First-principles data

compound  symmetry  system  measured  functional  remark  result
Cl1 O4 Rb1  I-42m  -  Cl1 O4 Rb1 (Pnma): volume = 16.82 Å³/atom (diffraction)  DFT-LDA  -  mean atomic volume 17.4 Å³ per atom
AlPTeSe3  P1  -  -  PBEsol+D3  -  E_form -0.26 eV atom⁻¹
InAlSb2  P-4m2  -0.8% biaxial strain in the (001) plane  -  LDA (VWN)  -  calculated min. direct gap 0.275 eV
Cs3NaMoWO8  P3m1  -  -  GGA-PBEsol  -  mean atomic volume 20.1 Å³ per atom
AlNb2W3 intermetallic  P4/mmm  -  -  PBEsol+SOC  -  D(E) averaged from about 0.2 eV below to about 0.2 eV above E_F 0.691 states/eV per atom
ordered CeMnSi0.5Ge0.5  P4mm  -  -  r²SCAN  -  D(E) averaged from about 0.4 eV below to about 0.4 eV above E_F 1.735 states/eV per atom; ω_max(Γ) of the simulation cell 354.3 cm⁻¹; ΔH_mix relative to CeMnSi (P4/nmm) and CeMnGe (P4/nmm) 2.27 meV per atom
LaPdGa intermetallic  Imm2  -  -  HSE  doubtful: it includes the strain energy of another functional's geometry  E_form -0.97 eV atom⁻¹
ordered Mg0.4Cd0.2Zn0.4Se  R3m  +0.5% biaxial strain in the (0001) plane  -  GGA-PBEsol  doubtful  static k value 9.4
Nb4Ru3Mo2 intermetallic  P-3m1  -  -  MS-PBEl  doubtful: the average over energy may be far from the value at the Fermi level itself, and can even change the other way  D(E) averaged from about 0.2 eV below to about 0.2 eV above E_F 0.900 states/eV per atom
As1 B3 P1 Sb1  Cm  -  -  DFT-LDA  -  calculated VBM–CBM gap 0.64 eV
CaV2O6  C2/m  -  -  PET-OMat-S+D3(BJ) (machine-learned potential)  -  mean atomic volume 14.0 Å³ per atom
ordered ZnSe0.25Te0.75  R3m  -  -  PET-OMat-S (machine-learned potential)  -  polycrystalline shear modulus in the Voigt-Reuss-Hill approximation 21.25 GPa; Hill-averaged Young's modulus 54.99 GPa; c11 78.18 GPa; c12 31.06 GPa; c13 23.71 GPa; c33 87.14 GPa